Q: What does VASP (PBEsol) give for Ge:Al (N_Al = 10^20 cm⁻³, T_growth = 850 °C) (remark: in holes, at the solubility limit)?
A: The base-10 logarithm of the doping limit per cm³ is 20.77.

Q: What does vdW-DF3-opt2 give for alpha-germanium selenide (#62)?
A: The net spin moment is 0.0 μB per atom.

Q: What does r²SCAN+rVV10 give for AlTaO4 (Cmmm)?
A: The volume per atom is 10 Å³ per atom.
Experimentally, AlTaO4 (C2/m) has a volume of 11.73 Å³/atom (diffraction).

Task: estimate the DFT-r2SCAN result for rhombohedral KNaMg2H6 (#155).
Answer: calculated Eg 3.5 eV

Task: estimate the r²SCAN+rVV10 result for orthorhombic BaY2IrPt (#59).
Answer: mass density 8.14 g/cm^3 and crystal binding energy relative to isolated atoms 5.72 eV atom⁻¹

Task: estimate the RPBE result for the osmium (0001) facet at a temperature of 25 °C, a pressure of 100 Pa and a strain of +2% (remark: counted from water less hydrogen).
Answer: energy of O* -0.20 eV

Task: estimate the DFT-HSE06 result for orthorhombic K2Se2S (#36).
Answer: calculated Eg 1.8 eV

Q: What does r²SCAN with spin-orbit coupling give for triclinic Zn2GaSe3Br (#1)?
A: The CBM Rashba splitting parameter calculated with r²SCAN is 0.02 eV Å and the ΔE_valley (VBM, r2SCAN) is 0.000 meV.

Task: estimate the DFT-r2SCAN result for trigonal BeMoO4 (beryllium molybdate) (#152).
Answer: formation enthalpy -2.4 eV atom⁻¹

Task: estimate the VASP (RPBE) result for Au3Pd on Pd/Re(0001) at a temperature of 150 °C.
Answer: energy change of the most favourable swap with the second atomic layer 0.71 eV, ΔE for CO adsorption -0.704 eV, ν(M–CO) of atop CO 378 cm-1 and C-O stretch freq. (CO, top site) 2070 cm-1

Q: What does our DFT code (PBEsol) give for BN: monolayer hexagonal BN with 1 Al and 4 C added, and 1 B removed, structure c3703b?
A: The net change in energy since the start is -0.80 eV.

Q: What does r²SCAN+rVV10 give for triclinic Tl8Si3Te3Se7 (#2)?
A: The net spin moment is 0.0 μB per atom.

Q: What does B3LYP-D3(BJ) saddle energies with OrbMol vibrations in transition-state theory give for Me3GeNMe2 at 150 °C?
A: The log₁₀ of the selectivity S for oxide is 10.7.

Task: estimate the r²SCAN+rVV10 result for a (100) slab of tetragonal CuAlSnSe4 (#82) (against: TiO2).
Answer: semilocal IP 5.97 eV, EA (semi-local DFT) 5.05 eV, barrier for electrons from rutile TiO2 without a hybrid 0.29 eV, barrier for holes from rutile TiO2 without a hybrid -1.59 eV and limiting barrier from rutile TiO2 without a hybrid -1.59 eV

Q: What does DFT-PBE give for a (001) slab of tetragonal CsTc2P2 (#139) (alternative termination)?
A: The surface energy γ is 0.6 J m-2.

Task: estimate the HSE06, with the vacuum from r²SCAN+rVV10 result for a (0001) slab of trigonal ZnGaTeI (#164).
Answer: HSE06 ionization potential 4.65 eV and EA (HSE06) 2.99 eV

Task: estimate the DFT-r2SCAN result for Cu: the Cu(111) surface with 1 F and 2 S added, structure 507555.
Answer: net change in energy since the start -0.90 eV

Q: What does DFT-HSE06 give for NaSmTe2 (R-3m) (remark: 4f levels left out)?
A: The calculated Eg^dir is 2.82 eV.

Task: estimate the DFT-PBE result for cubic NaScPd2 (#225).
Answer: net spin moment 0.0 μB per atom

Q: What does DFT-r2SCAN give for GaN: GaN with 1 In, 2 N and 1 Si added, and 2 Ga removed, in charge state +1, structure 27d2c5?
A: The net change in energy since the start is -2.61 eV.

Task: estimate the DFT-r2SCAN result for hexagonal PbZrW2S6 (#176).
Answer: weighted surface energy of the Wulff shape 0.55 J m-2, relative area of the most exposed facet family in the Wulff construction 55 %, equilibrium crystal shape (ECS) flatness 2.79, equilibrium crystal shape (ECS) elongation 1, particle sphericity from the Wulff construction 0.77 and 5 nm particle formation energy -0.911 eV atom⁻¹

Task: estimate the DD-r²SCANH result for tetragonal lithium metaborate.
Answer: excess of the smallest direct bandgap over the fundamental bandgap at the DD-r2SCANH level 0.03 eV

Q: What does r²SCAN, with faces that a learned potential relaxed and DFT didn't give for Pd3H2 (P-3m1) (face: (0 0 1))?
A: The formation energy of a 5 nm nanoparticle from MLIP-relaxed slabs (no DFT relaxation) is 0.066 eV atom⁻¹.

Task: estimate the HSE (33% exact exchange) defect energies in mass action result for a crystal of SnS with lithium doping of 10^20.2 per cm³, thermally annealed at 275 °C following 600 °C growth at anion share 1 under hydrogen at 10^−2.5 bar (remark: hydrogen from H2 or its compound with the anion, whichever gives it the lower chemical potential).
Answer: decimal logarithm of the hole number density per cubic centimetre 20.20, log10 of the solubility limit in cm⁻³ 20.18 and dopant supersaturation 0.00677 eV